Computed values

According to LAK, CsP3Zn4 (P4/mmm, No. 123) has a mean atomic volume of 22 A^3/atom. When it is measured, the volume is 21.56 Å³/atom (200 K, diffraction). According to r²SCAN, Co2GaGe (Fm-3m) has a mean atomic volume of 12 A^3/atom. At the r²SCAN level, Mg2GeSiP4 (I-4) shows a mean atomic volume of 21 A^3/atom. According to r²SCAN, Ba2NiWO6 (Fm-3m) has a mean atomic volume of 13 A^3/atom. In the lab, it shows a volume of 13.12 Å³/atom (diffraction). According to r²SCAN, Cr3MgS8V (R3m, No. 160) has a mean atomic volume of 19 A^3/atom. At the r²SCAN level, Ge3Pr3Rh2 (Cmcm, No. 63) (spin polarization neglected) shows a mean atomic volume of 23 A^3/atom. At the r²SCAN+rVV10 level, Ga2SrTe4 (Cccm, No. 66) shows a mean atomic volume of 33 A^3/atom. Measurements on it find a volume of 32.54 Å³/atom (diffraction). According to r²SCAN, As2CsCu3K2 (R-3m, No. 166) has a mean atomic volume of 26 A^3/atom. At the r²SCAN level, Th3Pt5 (P-62m) shows a mean atomic volume of 22 A^3/atom.